First-principles data

- Cu2SnMoTe6 (copper tin molybdenum telluride) (R3): RPBE near-Fermi-level density of states (DOS, window half-width ≈ 0.2 eV) 0.564 states/eV per atom
- rhombohedral LaFeO3 (R-3c): WC near-Fermi-level density of states (DOS, window half-width ≈ 0.2 eV) 0.524 states/eV per atom, largest local spin magnetic moment μ_spin 2.957 μ_B [experimental value: LaFeO3 (Pnma): ordered moment 3.77 μB (powder, for Fe, time-of-flight neutron diffraction)]
- MnP-type IrSi, external pressure of 5 GPa: r²SCAN near-Fermi-level density of states (DOS, window half-width ≈ 0.2 eV) 0.335 states/eV per atom
- Sr2Ti2Sb2OF2 (I4/mmm), +1% equibiaxial strain in (001): rev-vdW-DF2+U near-Fermi-level density of states (DOS, window half-width ≈ 0.2 eV) 0.387 states/eV per atom